First-principles data

ZrTa5 (Cmmm); r²SCAN; ΔEf 0.1 eV per atom
Tl₂Pb₂US₆ (C2/m); r2SCAN+rVV10; ΔEf -0.9 eV per atom
YFe5Al (Pnma); r²SCAN; ΔEf -0.1 eV per atom
Mg2ZrZn (Pmma); r²SCAN; ΔEf -0.1 eV per atom
CsZn2CrI8 (R-3); r2SCAN+U+rVV10; ΔEf -0.8 eV per atom
La₄PdN₂ (Cmcm); r²SCAN; ΔEf -1.1 eV per atom
Ta₄Co₄Si₇ (I4/mmm); r²SCAN; ΔEf -0.6 eV per atom
P₄N₄Cl₈ (P4₂/n); r2SCAN+rVV10; ΔEf -0.8 eV per atom; vs measured: formation enthalpy -259.2 kcal/mol (combustion calorimetry)
monoclinic tridymite (SiO2) (Cc); r²SCAN; ΔEf -3.0 eV per atom; vs measured: SiO2 (P3221): formation enthalpy -910.6 kJ/mol (298.15 K, CODATA key value)
Y₃Ru₂Hg (P4/mmm); r²SCAN; ΔEf -0.4 eV per atom
Tl₅BiSe₄ (C2/m); r2SCAN+rVV10; ΔEf -0.4 eV per atom
ZrFeRuSn (F4̄3m); r²SCAN; ΔEf -0.3 eV per atom
γ-Nb₅Si₃; r²SCAN; ΔEf -0.6 eV per atom; vs measured: Nb5Si3 (I4/mcm): formation enthalpy -116 kcal/mol, or -0.6288 eV/atom (298 K)
ScIn₂I₅ (Cm); r2SCAN+rVV10; ΔEf -0.9 eV per atom
Rb₂PbSnSb₂ (P3m1); r2SCAN+rVV10; ΔEf -0.4 eV per atom
La₂MgNiO₆ (C2/m); r2SCAN+U; ΔEf -2.8 eV per atom
Cs₂Gd₂SeS₃ (P3m1); r2SCAN+rVV10; ΔEf -2.1 eV per atom
La₂Pt₃ (Fdd2); r²SCAN; ΔEf -1.2 eV per atom
CsRbCdI4 (P21/m); r2SCAN+rVV10; ΔEf -1.3 eV per atom
Ba₅Sn₂As (I4/mcm); r²SCAN; ΔEf -0.9 eV per atom
Sr2Au5Ga4 (Fmmm); r²SCAN; ΔEf -0.5 eV per atom
SrMg₉Al₂ (I4₁/amd); r²SCAN; ΔEf -0.1 eV per atom
Ca₂Cu₄Al₅ (Fmmm); r²SCAN; ΔEf -0.3 eV per atom
Na-ordered P2-NaCo2O4 (Pmmn); r2SCAN+U; ΔEf -1.3 eV per atom